Calculated properties

DFT (r2SCAN) run on ZnTeF₆ (space group R3̄, no. 148) finished: elastic stiffness C15 = -3.1 GPa
DFT (r2SCAN) run on Ba₂MgPt₂In₃ (space group Cm, no. 8) finished: elastic stiffness C46 = -2.0 GPa
DFT (r2SCAN) run on CrPt₆Cu₅ (space group Immm, no. 71) finished: elastic stiffness C11 = 296 GPa, elastic stiffness C12 = 184 GPa, elastic stiffness C13 = 182 GPa, elastic stiffness C22 = 242 GPa, elastic stiffness C23 = 179 GPa, elastic stiffness C33 = 301 GPa
r2SCAN+rVV10 run on PdN₂F₃ (space group C2/m, no. 12) finished: elastic stiffness C46 = -3.5 GPa
DFT (r2SCAN) run on Sr2Au3Al5 (space group Ibam) finished: elastic stiffness C44 = 49.6 GPa, elastic stiffness C55 = 33.7 GPa, elastic stiffness C66 = 44.6 GPa
DFT (r2SCAN) run on V₃Ru (space group Immm, no. 71) finished: elastic stiffness C11 = 431 GPa, elastic stiffness C12 = 150 GPa, elastic stiffness C13 = 147 GPa, elastic stiffness C22 = 371 GPa, elastic stiffness C23 = 206 GPa, elastic stiffness C33 = 347 GPa
DFT (r2SCAN) run on Mg₂CuZn₃ (space group R3̄m, no. 166) finished: elastic stiffness C11 = 164 GPa, elastic stiffness C12 = 47.7 GPa, elastic stiffness C13 = 41.3 GPa, elastic stiffness C33 = 176 GPa, elastic stiffness C44 = 56.4 GPa, elastic stiffness C14 = 12.3 GPa
r2SCAN+U run on Ca₃Co₂O₇ (space group Cc, no. 9) finished: elastic stiffness C44 = 80.5 GPa, elastic stiffness C55 = 76.4 GPa, elastic stiffness C66 = 87.3 GPa, elastic stiffness C15 = -0.3 GPa, elastic stiffness C25 = -0.4 GPa, elastic stiffness C35 = 1.3 GPa
DFT (r2SCAN) run on Ni₃RhPd (space group P1̄, no. 2) finished: elastic stiffness C44 = 88.9 GPa, elastic stiffness C55 = 95.9 GPa, elastic stiffness C66 = 75.9 GPa, elastic stiffness C14 = 9.4 GPa, elastic stiffness C15 = 0.6 GPa, elastic stiffness C16 = 34.7 GPa
r2SCAN+rVV10 run on Y5BiTe4 (space group I4/mmm) finished: elastic stiffness C11 = 106 GPa, elastic stiffness C12 = 77.9 GPa, elastic stiffness C13 = 20.0 GPa, elastic stiffness C33 = 153 GPa, elastic stiffness C44 = 13.4 GPa, elastic stiffness C66 = 75.0 GPa
DFT (r2SCAN) run on ZrPt₅Zn₄ (space group P4/mmm, no. 123) (remark: elastically unstable) finished: elastic stiffness C11 = 113 GPa, elastic stiffness C12 = 263 GPa, elastic stiffness C13 = 184 GPa, elastic stiffness C33 = 236 GPa, elastic stiffness C44 = 92.7 GPa, elastic stiffness C66 = 85.3 GPa
DFT (r2SCAN) run on bixbyite yttrium oxide finished: elastic stiffness C11 = 223 GPa, elastic stiffness C12 = 112 GPa, elastic stiffness C44 = 74.6 GPa; vs experiment: C11 223.6 GPa (single crystal, 295 K, Brillouin spectroscopy), C12 112.4 GPa (single crystal, 295 K, Brillouin spectroscopy), C44 74.6 GPa (single crystal, 295 K, Brillouin spectroscopy)
DFT (r2SCAN) run on Y4Al2O9 (space group P21/c) finished: elastic stiffness C11 = 235 GPa, elastic stiffness C12 = 88.5 GPa, elastic stiffness C13 = 99.1 GPa, elastic stiffness C22 = 257 GPa, elastic stiffness C23 = 103 GPa, elastic stiffness C33 = 215 GPa
r2SCAN+rVV10 run on In₂Sn₂Bi₃ (space group Cmmm, no. 65) (remark: elastically unstable) finished: elastic stiffness C44 = -5.2 GPa, elastic stiffness C55 = -4.9 GPa, elastic stiffness C66 = 29.7 GPa
DFT (r2SCAN) run on SmMn₄Co₈ (space group I4/mmm, no. 139) finished: elastic stiffness C11 = 240 GPa, elastic stiffness C12 = 75.0 GPa, elastic stiffness C13 = 87.5 GPa, elastic stiffness C33 = 171 GPa, elastic stiffness C44 = 68.4 GPa, elastic stiffness C66 = 48.2 GPa
r2SCAN+rVV10 run on Cu2ZnGeTe3S (space group Cm) finished: elastic stiffness C46 = -0.5 GPa